Calculated properties

## MnCrAl₂O₄Cl₄ (space group Fmm2), 2D sheet, layer number N = 1
LDA+U results
largest on-site spin moment: 3.924 μ_B

## SnC (space group P6₃mc), Fe_Sn (site 2 of 2), site fraction 1/16
DFT-r2SCAN results
largest on-site spin moment: 3.197 μ_B

## Ni2SiO4 (space group Fd-3m)
DFT-PBE results
largest on-site spin moment: 1.576 μ_B
observed: Ni2SiO4 (Pnma): ordered moment = 2.08 μB (for Ni, 2 K, neutron powder diffraction)

## 4H-SnS₂ (space group P6₃mc), P_S (site 2 of 2), site fraction 1/16
RPBE+D3 results
largest on-site spin moment: 0.502 μ_B

## α-Si₃N₄ (space group P31c), C_N (site 4 of 4), site fraction 1/16
rev-vdW-DF2 results
largest on-site spin moment: 0.356 μ_B

## GdScO₃ (space group P3̄m1)
B3LYP results
largest on-site spin moment: 6.809 μ_B

## TiSiC₂ (space group P3m1), vanadium atom occupying a titanium lattice site (site 2 of 3), site fraction 1/9
DFT-PBEsol results
largest on-site spin moment: 0.131 μ_B

## FeAl₂F₉ (space group P3̄m1)
WC results
largest on-site spin moment: 4.210 μ_B

## diamond cubic Si (space group Fd-3m), neutral Si vacancy, 32-atom cell
DFT-r2SCAN results
largest on-site spin moment: 0.138 μ_B

## WTiS₂Te₂ (space group P6̄m2), V_W⁰, cell size N_atoms = 24
PBE+D3(BJ) results
largest on-site spin moment: 0.056 μ_B

## EuS (space group Fm-3m), (001) surface, 11.4 Å film
DFT-PBEsol results
largest on-site spin moment: 6.575 μ_B

## HfVO4 (space group I-4m2)
DFT-PBE results
largest on-site spin moment: 1.180 μ_B

## Cr₃CoS₄Br₄, 2D sheet
HSE03 results
largest on-site spin moment: 3.111 μ_B

## Cd₂HgTe₃ (space group I4̄m2), Bi_Te (next to 4 Cd), site fraction 1/15
r²SCANh results
largest on-site spin moment: 0.247 μ_B

## GaAlSb2 (space group P3m1), neutral Sb-on-Ga antisite (site 3 of 3), 36-atom cell
DFT-PBE results
largest on-site spin moment: 0.001 μ_B

## CrSBr (space group Pmmn)
PW91+U results
largest on-site spin moment: 2.990 μ_B
observed: ordered moment = 3.09 μB (orthorhombic FeOCl-type, for Cr, 1.8 K, neutron powder diffraction)

## TiVO4 (space group Cm)
revPBE+U results
largest on-site spin moment: 1.041 μ_B

## AgCrSe₂(112̄0) surface (space group R3m), thickness t = 7.5 Å
DFT-PBE results
largest on-site spin moment: 2.868 μ_B

## SiC (space group Imm2), V_Si⁰, 32-atom supercell at +2.25% (110) epitaxial strain
DFT-PBE results
remark: doubtful
largest on-site spin moment: 0.199 μ_B

## Na2CaOF2 (space group P4/mmm), neutral Na vacancy, 24-atom cell
optB88-vdW results
largest on-site spin moment: 0.275 μ_B

## HfZrWMo₃ (space group R3m), Fe_Mo, site fraction 1/12
DFT-PBEsol results
remark: doubtful
largest on-site spin moment: 0.685 μ_B

## GeSi5N8 (space group Pm), neutral N vacancy (site 1 of 8), 28-atom cell
DFT-PBE results
largest on-site spin moment: 0.097 μ_B

## AlSb (space group F-43m), neutral Sb vacancy, 32-atom cell
DFT-HSE06 results
largest on-site spin moment: 0.046 μ_B

## HfZrSi2O8 (space group I-4m2), Nb substituting for Hf, 1 in 4
DFT-PBE results
remark: doubtful
largest on-site spin moment: 0.545 μ_B